Simulation summary

tetragonal MnFe4Al3 (space group P4/mmm, No. 123), +1% strain applied along the [001] axis by PBEsol => average volume per atom 11 Å³/atom
orthorhombic VW3Se8 (space group Imm2, No. 44) by rev-vdW-DF2 => average volume per atom 20 Å³/atom
borazine (BNH2), under an applied pressure of 1 GPa by r2SCAN+D4 => average volume per atom 9 Å³/atom; vs observed: BNH2 (P43212) at ambient pressure: volume 10.14 Å³/atom (diffraction)
CrPt6Al (space group P4/mmm) by r²SCAN => average volume per atom 15 Å³/atom
cubic MnAl (space group Pm-3m, No. 221), biaxially strained by +2.4% in the (001) plane by r²SCAN (remark: doubtful) => average volume per atom 14 Å³/atom
tetragonal Mn5InAl4 (space group P4/mmm, No. 123) by PBEsol => average volume per atom 13 Å³/atom
Rb2SiSb2 (space group Ibam), +1% biaxial strain in the (010) plane by r2SCAN+D3(BJ)-ATM => average volume per atom 39 Å³/atom
monoclinic Ti4CoSe8 (space group C2/m, No. 12) by PBEsol => average volume per atom 19 Å³/atom
La2Ru2CPb2 (space group C2/m) by PBEsol => average volume per atom 22 Å³/atom
chalcopyrite CuGaS2 by PET-OMAD-S (machine-learned potential) => average volume per atom 18 Å³/atom; vs observed: volume 18.72 Å³/atom (diffraction)
trigonal Ba3Mg2Cu2Sb4 (space group P-3m1, No. 164) by PBE0 => average volume per atom 31 Å³/atom
tetragonal Sr2TeSe2 (space group I4/mmm, No. 139), under an applied pressure of 4 GPa by vdW-DF-cx => average volume per atom 28 Å³/atom
tetragonal La2NiGa10 (space group I4/mmm, No. 139) by PBE => average volume per atom 20 Å³/atom
monoclinic MoTa2Nb4 (space group C2/m, No. 12), under an applied pressure of 6 GPa by PET-MAD-S 1.6 (machine-learned potential) => average volume per atom 17 Å³/atom
tetragonal K2CaBr4 (space group I4/mmm, No. 139) by r²SCAN => average volume per atom 38 Å³/atom
monoclinic Ag3Cl5 (space group C2/m, No. 12), +2% strain applied along the [010] axis by vdW-DF2 => average volume per atom 27 Å³/atom
monoclinic In2Ga3P4As (space group Cm, No. 8), +2% strain applied along the [100] axis by r²SCAN => average volume per atom 23 Å³/atom
monoclinic C5H6N4O (space group P21, No. 4) by rVV10 (remark: doubtful: the cell isn't fully relaxed) => average volume per atom 9 Å³/atom; vs observed: volume 9.37 Å³/atom (295 K, diffraction)
rhombohedral SrAsH (space group R3m, No. 160), biaxially strained by +1.5% in the (0001) plane by vdW-DF-cx => average volume per atom 22 Å³/atom
tetragonal WRh2 (space group I4/mmm, No. 139) by HSE06 => average volume per atom 14 Å³/atom
cubic V6CrGe (space group Pm-3, No. 200), under an applied pressure of 9 GPa by PBEsol => average volume per atom 12 Å³/atom
rhombohedral Sc2S2Se (space group R-3m, No. 166) by r2SCAN+D3(BJ) => average volume per atom 22 Å³/atom
triclinic C4H20Cl6Ir2O6 (space group P-1, No. 2) by rVV10 => average volume per atom 11 Å³/atom
Ba2Ag2Te2Se (space group C2/m) by PET-OMat-S (machine-learned potential) => average volume per atom 35 Å³/atom